First-principles data

Task: estimate the MACE-MPA-0 (machine-learned potential) result for Nb₃Ru₆AlNi₂ [Immm].
Answer: mean atomic volume 14.5 Å³/atom

Task: estimate the HSE result for AlMnNi₂C [P4/mmm].
Answer: calculated energy band gap 0.00 eV

Q: What does r²SCAN give for MnB4 [Immm]?
A: The mean atomic volume is 7.3 Å³/atom.
Measurements on MnB4 (C2/m) find a volume of 7.33 Å³/atom (diffraction).

Q: What does optB88-vdW give for Ni₂RuAl₄ [R3m] (remark: doubtful: the average over energy may be far from the value at the Fermi level itself, and can even change the other way)?
A: The density of states within about 0.2 eV of the Fermi energy is 0.682 states/eV per atom.